Computed values

With MACE-MPA-0 (machine-learned potential), we obtain for S substituting for N in SrTaNO2 in I4cm (1 in 8) an energy of substitution of 0.5 eV. Calculations on a (110)-cut slab of ordered Ba0.75Ca0.25 (≈14 Å thick, Ba → Eu substitution at the outermost Ba sites) with HSE06 yield a calculated band gap of 0.0 eV. With PET-OMat-S (machine-learned potential), we obtain for the (010) facet of monoclinic ordered Cd0.2Zn0.8S0.4Te0.6 in No. 8 (6.2 Å slab) a surface energy per unit area of 0.3 J m⁻². With r2SCAN, we obtain for orthorhombic Ag2SbSeTe2 in No. 36 a near-Fermi-level density of states (DOS, window half-width ≈ 0.4 eV) of 0.642 states/eV per atom, a polycrystalline shear modulus in the Voigt-Reuss-Hill approximation of 3.69 GPa, a VRH Young's modulus of 10.51 GPa, a Hill-averaged Poisson ratio of 0.423, a polycrystalline P-wave velocity of 2.145 km/s and a polycrystalline transverse sound velocity of 0.782 km/s. Calculations on the (100) facet of orthorhombic Ge2NiRuTi2 in No. 31 (7.6 Å slab) with PBEsol yield a calculated band gap of 0.0 eV. Calculations on orthorhombic Ag2O7Te2 in No. 74 with r2SCAN yield a length of lattice vector a of 7.291 angstrom, a unit-cell parameter b of 10.22 angstrom, a c-axis length of 7.568 angstrom, a density of 6.866 g/cm3, an avg. NN distance rNN of 1.992 angstrom and a mean separation ⟨d⟩ between silver and its 2 closest neighbors of 2.401 angstrom. Experiment gives Ag2O7Te2 (Imma) a = 7.266, b = 10.143, c = 7.602 Å (on the paper's own axes). Calculations on In6BiSb2Se3 in C2/m with BEEF-vdW yield a near-Fermi-level density of states (DOS, window half-width ≈ 0.4 eV) of 0.392 states/eV per atom. Calculations on the neutral Se_Au defect in rhombohedral AuK3Se2 in No. 167 (24 atoms/cell) with rMS-RPBEl yield a net magnetic moment of the simulation cell (spin only) of 1.001 Bohr magnetons and a maximum spin magnetic moment on a single atom of 0.214 Bohr magnetons. Calculations on In substituting for Mo in β-MoB2 in R-3m (12.5% In) with PBEsol yield a near-Fermi-level density of states (DOS, window half-width ≈ 0.4 eV) of 0.234 states/eV per atom. With r2SCAN, we obtain for the In_Bi defect in tetragonal BiO2Y2 in No. 139 (1 in every 5 substituted) a length of lattice vector a of 3.848 angstrom, a c-axis length of 13.75 angstrom, an average distance from the dopant site to its 20 nearest neighbors of 3.774 angstrom and a volume change per atom of 0.903 %. Calculations on the Mn_Cu defect (next to 10 Cu and 2 Ti) in tetragonal Cu8Ti in No. 139 (1 in every 24 substituted) with PBEsol yield a near-Fermi-level density of states (DOS, window half-width ≈ 0.4 eV) of 0.637 states/eV per atom, a spin polarisation near the Fermi level of -10.02 % and a maximum spin magnetic moment on a single atom of 1.428 Bohr magnetons. Calculations on the (010) facet of orthorhombic BPd2 in No. 58 (12.7 Å slab) with SG4 yield a workfunction of 4.4 eV. Calculations on Ti2MnSeS5 in Cm with HSE06 yield a maximum spin magnetic moment on a single atom of 3.423 Bohr magnetons. With HSE06, we obtain for the (110) surface of CuBi3O6 in P2/m (12.6 Å film) a calculated minimum direct band gap of 1.469 eV. Calculations on the Zr_Ti defect in trigonal GeTaTi in No. 157 (1 in every 9 substituted) with HSE06 yield an energy of substitution of 0.7 eV. Calculations on a (101)-cut slab of RuV5W4 (thickness ≈ 9 Å, indexed as {510} in the underlying cubic cell, Nb substituted for the outermost V) with PBEsol yield a workfunction of 3.9 eV. With LDA, we obtain for a freestanding sheet of trigonal Cr2MnO8 in No. 147 (2-layer slab) an E_vac − E_CBM of 7.4 eV. With mBEEF, we obtain for the (110) facet of tetragonal Co2Mo2W in No. 107 (4.4 Å slab) a near-Fermi-level density of states (DOS, window half-width ≈ 0.2 eV) of 0.868 states/eV per atom, a spin polarisation near the Fermi level of -9.51 % and a maximum spin magnetic moment on a single atom of 1.315 Bohr magnetons. Calculations on Cd substituting for Zr (6-fold site) in Zr3AlC2 MAX phase in P63/mmc (1 in 18) with r2SCAN+SOC yield an energy of substitution of 5.8 eV. Calculations on monoclinic As4NiPd3Y4 in No. 6 with PBEsol yield a mean atomic volume of 18 Å³ per atom. With BEEF-vdW, we obtain for orthorhombic ordered Cd0.75Zn0.25S0.25Se0.75 in No. 38 a ΔHf of -0.6 eV atom⁻¹. Calculations on the neutral As_Ga defect (site 2 of 8) in rhombohedral ordered GaP0.625As0.375 in No. 160 (48-atom supercell, referenced to the pure elements) with LDA (remark: doubtful: it includes the strain energy of another functional's geometry) yield a formation energy E_f of 2.2 eV. With r2SCAN, we obtain for monoclinic Al5CdGa5O16 in No. 8 a calculated largest Eg near the Fermi energy of 3.234 eV and a calculated energy gap between occupied and unoccupied states of 3.234 eV. Calculations on orthorhombic ordered Ga0.375Al0.625P in No. 38 with HSE06 yield a calculated largest Eg near the Fermi energy of 2.254 eV and a calculated energy gap between occupied and unoccupied states of 2.254 eV.